DFT results

Task: estimate the HSE06 result for K₃H₂F (Immm).
Answer: lattice constant a 3.922 Å, lattice constant b 5.544 Å and lattice constant c 11.80 Å

Q: What does HSE06 give for Ca substituting for Mg (site 1 of 3) in Mg3SeTe2 (Cc) (1 in 18)?
A: The lattice constant a is 7.730 Å, the lattice constant b is 13.40 Å, the lattice constant c is 7.756 Å, the average of the 4 shortest interatomic distances from the doping site is 2.928 Å and the relative change in volume per atom is 1.635 %.

Q: What does r2SCAN give for Ni incorporated on the Ir sublattice in SrCaIr₂Si₂ (P4mm) (on 1 of 8 sublattice sites)?
A: The lattice constant a is 4.054 Å, the lattice constant c is 8.039 Å, the average of the 4 shortest interatomic distances from the doping site is 2.382 Å and the relative change in volume per atom is -0.364 %.

Task: estimate the r2SCAN result for LaScZn4 (F-43m).
Answer: lattice constant a 7.665 Å

Q: What does r2SCAN give for Al incorporated on the Ga sublattice (site 1 of 3) in ordered In₀.₂₅Ga₀.₇₅As (Pm) (on 1 of 12 sublattice sites)?
A: The lattice constant a is 6.714 Å, the lattice constant b is 4.066 Å, the lattice constant c is 7.070 Å, the average of the 4 shortest interatomic distances from the doping site is 2.472 Å and the relative change in volume per atom is 0.012 %.

Task: estimate the r2SCAN result for Ba₆NiAu (P-31c).
Answer: lattice constant a 7.894 Å, lattice constant c 15.12 Å, calculated density 4.393 g/cm^3, average nearest-neighbor distance ⟨dNN⟩ 3.139 Å and shortest nearest-neighbor distance 3.118 Å

Q: What does r2SCAN give for Zn2CuAg12 (Immm) (remark: doubtful: the k-mesh, or the interpolation on it, may be too coarse)?
A: The lattice constant a is 3.985 Å, the lattice constant b is 8.632 Å and the lattice constant c is 14.39 Å.

Q: What does r2SCAN give for Cd₃HgZn₄S₈ (Pm)?
A: The lattice constant a is 6.915 Å, the lattice constant b is 3.967 Å and the lattice constant c is 13.28 Å.

Task: estimate the r2SCAN result for W substituting for V (site 2 of 4) in HfTa3V4C8 (Pm) (1 in 8).
Answer: lattice constant a 5.357 Å, lattice constant b 3.084 Å, lattice constant c 10.15 Å, average of the 6 shortest interatomic distances from the doping site 2.167 Å and relative change in volume per atom 0.865 %

Q: What does r2SCAN give for In₃AlN₃P (P3m1)?
A: The lattice constant a is 3.560 Å, the lattice constant c is 11.93 Å, the calculated density is 5.635 g/cm^3, the average nearest-neighbor distance ⟨dNN⟩ is 2.118 Å and the shortest nearest-neighbor distance is 1.858 Å.

Q: What does r2SCAN give for Cd incorporated on the Au sublattice in Y₂Rh₃Au (R-3m) (on 1 of 4 sublattice sites)?
A: The lattice constant a is 5.425 Å, the lattice constant c is 12.98 Å, the average of the 6 shortest interatomic distances from the doping site is 2.673 Å and the relative change in volume per atom is 0.732 %.

Q: What does r2SCAN give for Ag substituting for Pt in RuPt2Al4 (R-3m) (1 in 8)?
A: The lattice constant a is 4.224 Å, the lattice constant c is 20.66 Å, the average of the 11 shortest interatomic distances from the doping site is 2.735 Å and the relative change in volume per atom is 0.816 %.

Q: What does r2SCAN give for Ba substituting for K (12-fold site) in K3CrO8 (I-42m) (1 in 6)?
A: The lattice constant a is 6.708 Å, the lattice constant c is 7.604 Å, the average of the 12 shortest interatomic distances from the doping site is 2.894 Å and the relative change in volume per atom is 1.063 %.

Task: estimate the r2SCAN result for B incorporated on the N sublattice (next to 3 Hf and 3 Nb) in Hf₂NbCr₂N₅ (R3m) (on 1 of 20 sublattice sites).
Answer: lattice constant a 3.117 Å, lattice constant c 37.55 Å, average of the 6 shortest interatomic distances from the doping site 2.182 Å and relative change in volume per atom 0.827 %

Task: estimate the HSE06 result for N incorporated on the O sublattice in CaOF (C2/m) (dopant: N, 12.5%).
Answer: lattice constant a 6.460 Å, lattice constant b 3.916 Å, lattice constant c 6.364 Å, avg. dopant–NN distance 1.361 Å and relative change in volume per atom 0.711 %

Q: What does PBEsol give for a (110) film of FeCoAl2 (about 8 Å thick)?
A: The lattice constant a is 4.002 Å, the lattice constant b is 5.660 Å, the average nearest-neighbor distance ⟨dNN⟩ is 2.434 Å and the thickness between the outermost atoms is 6.242 Å.

Task: estimate the r2SCAN result for Pt incorporated on the Si sublattice in B2 ruthenium monosilicide (on 1 of 16 sublattice sites).
Answer: lattice constant a 2.927 Å, average of the 8 shortest interatomic distances from the doping site 2.605 Å and relative change in volume per atom 1.412 %

Q: What does r2SCAN give for MgZrPdIn (F-43m)?
A: The lattice constant a is 6.762 Å, the calculated density is 7.236 g/cm^3, the average nearest-neighbor distance ⟨dNN⟩ is 2.928 Å and the average bond length from Pd to its 8 closest atoms is 2.928 Å.

Task: estimate the r²SCAN+rVV10 result for ordered WSe₁.₅Te₀.₅ (P-6m2).
Answer: lattice constant a 3.355 Å and lattice constant c 26.87 Å

Task: estimate the r²SCAN+D3(BJ) result for HfZr₂PtTe₈ (P3m1).
Answer: lattice constant a 3.987 Å and lattice constant c 25.60 Å

Task: estimate the HSE06 result for Ge incorporated on the Al sublattice in aluminium trifluoride (Pm-3m) (on 1 of 16 sublattice sites).
Answer: lattice constant a 3.626 Å, average of the 6 shortest interatomic distances from the doping site 1.929 Å and relative change in volume per atom 2.091 %

Task: estimate the PBEsol result for N incorporated on the O sublattice (site 4 of 4) in ordered Mg₀.₂₅Zn₀.₇₅O (Pm) (dopant: N, 6.25%).
Answer: lattice constant a 5.179 Å, lattice constant b 3.263 Å, lattice constant c 5.618 Å, average of the 4 shortest interatomic distances from the doping site 1.962 Å and relative change in volume per atom 0.099 %

Task: estimate the PBEsol result for ZrMn₆Ge₆ (P6/mmm).
Answer: lattice constant a 5.047 Å, lattice constant c 8.010 Å, calculated density 8.050 g/cm^3, average nearest-neighbor distance ⟨dNN⟩ 2.506 Å and shortest nearest-neighbor distance 2.471 Å
In experiments on it, a = 5.155, c = 8.126 Å (powder, X-ray diffraction).

Q: What does PBEsol give for LaRuIrGa₂ (I-4m2)?
A: The lattice constant a is 4.361 Å, the lattice constant c is 9.652 Å, the calculated density is 10.34 g/cm^3, the average nearest-neighbor distance ⟨dNN⟩ is 2.619 Å and the shortest nearest-neighbor distance is 2.461 Å.